Computed values

Crystal; Space group; Case; Theory; Remark; Result; lab value
intermetallic HfCo3; Pm-3m; on the lattice of HfIr3; SCAN; -; "electronic DOS in a window of about ±0.2 eV centered on the Fermi energy 0.515 states/eV per atom; Fermi-surface average of vF 2.485 10⁵ m/s; spin polarisation near the Fermi level -16.26 %; highest spin magnetic moment among all atomic sites 1.244 Bohr magnetons"; -
scandium nickel carbide ScNiC2; Amm2; -; r2SCAN; -; V/N 10.6 Å^3/atom; -
scandium gallium zinc oxide ScGaZnO4; R3m; -; MS-PBEl; -; calculated lowest direct bandgap 2.571 eV; -
ScInTe2; R-3m; -; PBEsol; -; bulk elastic modulus 38 GPa; -
copper palladium arsenide CuPdAs; P4/nmm; -; HSE06; without LO-TO splitting; highest-frequency Γ mode without LO–TO splitting 196 1/cm; -
AlGa3Sb2Bi2; Fmm2; -; r2SCAN; -; V/N 30.5 Å^3/atom; -
barium tantalum niobium oxide Ba2TaNbO6; Fm-3m; -; r2SCAN; -; ΔHf -3.18 eV per atom; -
Ag; -; +0.8% uniaxial strain along [111]; r2SCAN; -; "lattice parameter a 4.109 angstrom; D_calc 10.33 g/cm^3; average nearest-neighbor distance 2.896 angstrom; shortest center-to-vertex distance in the Ag coordination polyhedron 2.896 angstrom; maximum first-shell bond length around silver 2.916 angstrom; mean transverse normal strain -0.238 %"; "unstrained Ag (Fm-3m): density = 10.5 g/cm³ (bulk); unstrained Ag (fcc, Fm-3m): a = 4.09 Å"
Rb3BAs2; C2/c; at 4.5 GPa; HSE06; -; "lattice parameter a 9.252 angstrom; lattice parameter b 8.861 angstrom; unit-cell edge length c 9.222 angstrom; D_calc 3.943 g/cm^3; average nearest-neighbor distance 2.488 angstrom; shortest center-to-vertex distance in the As coordination polyhedron 1.845 angstrom"; "Rb3BAs2 (C2/c): a = 9.772, b = 9.443, c = 9.649 Å (on the paper's own axes); Rb3BAs2 (monoclinic, C2/c) at ambient pressure: density = 3.334 g/cm³ (single crystal, X-ray density)"
In2Ga2Se3Te; Cm; -; HSE06+D3(BJ); without LO-TO splitting; highest-frequency Γ mode without LO–TO splitting 294 1/cm; -
Ta2Si; I4/mcm; -; r2SCAN; -; min. optical phonon freq. at Γ (imag. as negative) 110.1 1/cm; -
intermetallic Nb2VBi; P4/mmm; -; AM05; -; electronic DOS in a window of about ±0.4 eV centered on the Fermi energy 0.784 states/eV per atom; -
ZnFeP2O7; P1; -; r2SCAN; -; "highest Γ-point phonon frequency of the simulation cell 1116 1/cm; highest spin magnetic moment among all atomic sites 3.477 Bohr magnetons"; -
Mg4Sb2O; I4/mmm; -; PBEsol; without LO-TO splitting; highest-frequency Γ mode without LO–TO splitting 354 1/cm; -
GeTe2; Pbcn; +2.25% shear strain between [100] and [001]; vdW-DF3-opt2; -; min. optical phonon freq. at Γ (imag. as negative) 11.10 1/cm; -
lanthanum zinc nitride La3ZnN; P4/mmm; -; PBEsol; -; ΔHf -0.71 eV per atom; -